Calculated properties

* MgAlH5 [C222_1, #20]: an optimally tuned hybrid (PBE-based) calculated smallest vertical gap minus fundamental gap at the optimally tuned hybrid level 0.22 eV, tuned short-range exact-exchange admixture 43.5 %, Wannier function spread (tuning orbital) 1.18 Å²
* layered perovskite Sr2VO4: r2SCAN meta-GGA E_form -3.04 eV atom⁻¹
* InGaSnO5 [P2/m, #10]: r2SCAN meta-GGA calculated bandgap energy 2.21 eV
* Zn3In2O6 [R3m, #160]: r2SCAN meta-GGA mean atomic volume 12.7 Å3/atom
* TaSbO4 [Pnna, #52]: r2SCAN meta-GGA modulus of rigidity 52 GPa, modulus of elasticity 134 GPa
* BaCu2SnSe4 [P3_121, #152]: HSE06 hybrid DFT a-axis lattice thermal conductivity at 300 K (BTE, HSE06) 0.94 W/(m·K), κ_lat along the b axis at 300 K from the phonon Boltzmann equation in HSE06 0.94 W/(m·K), c-axis κ_l at T = 300 K obtained by solving the BTE at the HSE06 level 0.93 W/(m·K), MFP below which phonons contribute 50% of κ_lat at 300 K (HSE06, BTE) 39.2 nm, average isotopically pure lattice thermal conductivity at 300 K (BTE, HSE06) 0.93 W/(m·K), 4-phonon scattering normalised by total scattering for heat-transporting modes at 300 K (phonon Boltzmann equation, HSE06 hybrid DFT) 8.1 %
* A-site-ordered perovskite SrCu3Ru4O12: r2SCAN meta-GGA bulk modulus B_0 234 GPa
* Fe9O10 [P-1, #2]: HSE06 hybrid DFT mean atomic volume 10.3 Å3/atom
* AgSn4 [Ccce, #68]: r2SCAN meta-GGA magnetization M 0.00 Bohr magnetons per atom
* Ag2HfTe3 [C2/m, #12]: r2SCAN meta-GGA calculated bandgap energy 0.79 eV
* Cu6Mn9O20 [C2/m, #12]: r2SCAN+U mean atomic volume 10.4 Å3/atom
* Y2RhSi [Amm2, #38]: PBEsol with the coupling to phonons linear specific heat coefficient 8.12 mJ/(mol K²)
* MgHg2Te3 [Cc, #9]: ensemble Monte Carlo (on r2SCAN's valleys corrected by HSE06) percentage fall in electron velocity from its maximum on doubling the field 32 %, maximum electron drift velocity 1.51 10⁷ cm/s, field strength at which the electron drift velocity rises to 90% of its maximum 8.4 kV/cm, electron drift mobility in the field direction from Monte Carlo simulation 1700 cm²/(V s), electron peak-velocity field 11 kV/cm, average carrier energy for electrons under a 100 kV/cm applied field 1.049 eV
* AgZn2InPo4 [I-4, #82]: r2SCAN meta-GGA calculated bandgap energy 0.00 eV
* InO [I4/mmm, #139]: r2SCAN+rVV10 bulk modulus B_0 99 GPa
* Sc3IrB7 [Cmcm]: r2SCAN meta-GGA λ_ep⟨(ħω)²⟩ with the r²SCAN functional 730 meV², α²F-weighted log-average phonon energy from r2SCAN 41.4 meV
* Ca2Rh3Bi5 [Cmc21]: r2SCAN+rVV10 magnetization M 0.00 Bohr magnetons per atom
* Bi(N3)3 [P-1]: r2SCAN's bands fitted to HSE06's (with spin-orbit coupling) HSE06+SOC band gap of the bands used 2.64 eV
* hexagonal Cs2NaGaF6: r2SCAN meta-GGA mean atomic volume 16.9 Å3/atom
* NaIn2Ga [P4/mmm, #123], wavelength: 633, thickness: 10: PBEsol, from the optical spectrum free-carrier plasma frequency ω_p 8.81 eV
* Mg2VO3 [P-3m1, #164]: HSE06 hybrid DFT (remark: without scattering by spins) a-axis lattice thermal conductivity at 300 K (BTE, HSE06) 32.15 W/(m·K), κ_lat along the b axis at 300 K from the phonon Boltzmann equation in HSE06 32.15 W/(m·K), c-axis κ_l at T = 300 K obtained by solving the BTE at the HSE06 level 23.76 W/(m·K), average isotopically pure lattice thermal conductivity at 300 K (BTE, HSE06) 31.35 W/(m·K), phonon thermal conductivity in the direction of highest conductivity at 300 K from HSE06 Boltzmann transport calculations 32.15 W/(m·K)
* MgZnSnO4 [Imma]: derived from HSE06, and from the Bethe-Salpeter equation (on r2SCAN's bands, from G0W0's gap), with any spin-orbit correction lowest bright exciton energy (incl. any SOC shift) 4.45 eV
* BaZrSi3O9 [P-6c2, #188]: HSE06 hybrid DFT calculated minimum direct band gap 6.59 eV, calculated band gap with SOC 6.51 eV
* Li2CdSnSe4 [Pmn2_1, #31]: HSE06 hybrid DFT calculated minimum direct band gap 2.31 eV [measured: Li2CdSnSe4 (Pna21): band gap 2.2 eV (powder, diffuse reflectance)]